| compound | system | method | electron work function [eV] | expt. |
|---|---|---|---|---|
| 6R-TaS2 | sheet, thickness 1 layer | optB88-vdW | 5.31 | TaS2 (P63/mmc): work function = 5.6 eV |